DFT results

Measurements on Sn3AlZr5 (P63/mcm) find a volume of 21.16 Å³/atom (diffraction). At the r2SCAN level, Sn₃AlZr₅ (space group P6₃/mcm, #193) shows a volume per atom of 22 Å³ per atom. According to r2SCAN, double perovskite BYNO has a dE_g/dP of 16.4 meV/GPa, a calculated change in band gap per unit volumetric strain of -2.43 eV, a calculated dE_g^dir/d ln V of -2.41 eV and an incompressibility K of 148 GPa. At the r2SCAN level, VCrFe14 (space group Cmmm) shows a volume per atom of 12 Å³ per atom. At the HSE06 level, BiSn₂Rb₂As (space group P3m1, #156) shows a calculated E_gap of 0.3 eV. According to r2SCAN, Fr2Rb5O2Br3 (space group I4/mmm) has a band gap Eg neglecting spin-orbit coupling (r2SCAN) of 1.01 eV. At the HSE06 level, PbAg₄P₁₀ (space group R3m, #160) shows a calculated minimum direct band gap of 1.37 eV, a calculated band gap in the presence of spin-orbit coupling of 0.70 eV and a calculated direct band gap with SOC of 1.29 eV. At the r²SCAN+rVV10 level, C₁₀H₂₄Cl₂GeP₂ (space group C2/c, #15) shows an electron effective mass along [101̄] of 1.0 m_0, an electron effective mass along b of 2.0 m_0 and an electron effective mass me* at 8° to [101] of 9.2 m_0. According to r2SCAN, Bi₃Zr₄ (space group I4̄3d, #220) has an ε2 at 0.5 eV excluding the intraband (Drude) term of 71, an ε2 at 0.75 eV excluding the intraband (Drude) term of 44, an ε2 at 1 eV excluding the intraband (Drude) term of 27, an ε2 at 1.25 eV excluding the intraband (Drude) term of 21, an ε2 at 1.5 eV excluding the intraband (Drude) term of 18 and an ε2 at 2 eV excluding the intraband (Drude) term of 15. In experiments on Ca2SnO4 (Pbam), the band gap is 5.05 eV. At the GW (G₀W₀@r²SCAN) level, calcium orthostannate (space group Imma, #74) shows a calculated minimum direct band gap of 4.87 eV, a quasiparticle weight at the valence band maximum of 0.77, a renormalisation factor Z at the conduction-band minimum of 0.84, a calculated band gap in the presence of spin-orbit coupling of 4.41 eV and a calculated direct band gap with SOC of 4.86 eV. At the r2SCAN level, ZnUO4 (space group Cmmm) shows an average atomic basin volume of zinc from Bader analysis of 9.2 Å3, an average atomic basin volume of uranium from Bader analysis of 14.4 Å3 and an average atomic basin volume of oxygen from Bader analysis of 12.9 Å3. According to r2SCAN, GaNdGe₂O₇ (space group P2₁/c, #14) has a Nd 5d orbital occupancy per atom of 1.1, a mean energy of the filled neodymium 5d states measured from the valence band edge of -2.59 eV, a Ga 4s orbital occupancy per atom of 0.5, a mean energy of the filled gallium 4s states measured from the valence band edge of -6.00 eV, a Ga 4p orbital occupancy per atom of 0.7 and a mean energy of the filled gallium 4p states measured from the valence band edge of -3.61 eV. At the r²SCAN+U shifted to the HSE06 gap level, Ta₂CrO₆ (space group C2/m, #12) shows a refractive index (589 nm, 14° from c) of 2.05, a refractive index nb at 589 nm of 2.08 and a n (λ = 589 nm, E at 39° to a) of 2.34.